Benchmark for H2BOF3·H2O (P21/c)

Volume. Experiment gives 8.92 Å³/atom (diffraction). Calculations give 8.16 Å³/atom with r2SCAN+rVV10.